1. SrPdBi<sub>2</sub>O<sub>6</sub> (R3, rhombohedral): DFT (PBEsol) volume 14.8 Å³/atom
2. ordered Ga<sub>0.8</sub>Al<sub>0.2</sub>P<sub>0.2</sub>As<sub>0.8</sub> (R3m, rhombohedral), (0001) biaxial strain, ε = -0.75%: r2SCAN meta-GGA volume 22.0 Å³/atom
3. Nb3RuMo4 (P4/mmm): MACE-MPA-0 (machine-learned potential) volume 16.3 Å³/atom
4. OsFeP4 (P2/m): r2SCAN meta-GGA volume 13.8 Å³/atom
5. CuAgHgSnS4 (I-4), +0.75% biaxial strain in the (001) plane: DFT (PBEsol) volume 22.4 Å³/atom
6. Ni<sub>3</sub>SnN (Pm-3m, cubic), (111) biaxial strain, ε = -3%: BLYP volume 12.5 Å³/atom
7. ZrAlZn (I4mm, tetragonal): DFT (PBEsol) volume 17.0 Å³/atom
8. Tl<sub>2</sub>AgRhH<sub>6</sub> (P-3m1, trigonal): WC volume 13.3 Å³/atom
9. InTe (Immm, orthorhombic): DFT (PBEsol) volume 29.0 Å³/atom; vs experimental value: InTe (Fm-3m): volume 29.22 Å³/atom (diffraction)
10. TiFeCoSi (F-43m, cubic), (001) biaxial strain, ε = -0.75%: MACE-MPA-0 (machine-learned potential) volume 11.4 Å³/atom
11. In2RbKAs2O (#8): PET-MAD-S 1.6 (machine-learned potential) volume 26.8 Å³/atom
12. ZrAuIn (P6<sub>3</sub>/mmc, hexagonal): DFT (PBEsol) volume 20.0 Å³/atom
13. HfTaNi<sub>4</sub>Si<sub>4</sub> (Cmmm, orthorhombic): MACE-MPA-0 (machine-learned potential) volume 13.2 Å³/atom
14. Sc<sub>7</sub>In (Fm-3m, cubic): SOGGA volume 23.1 Å³/atom
15. ordered LuAl<sub>0.5</sub>Ga<sub>0.5</sub>N<sub>2</sub> (C2/m, monoclinic): r2SCAN meta-GGA volume 11.1 Å³/atom
16. CdBeSSe (Pmn21), +2.4% biaxial strain in the (001) plane: SevenNet-0 (machine-learned potential) volume 22.0 Å³/atom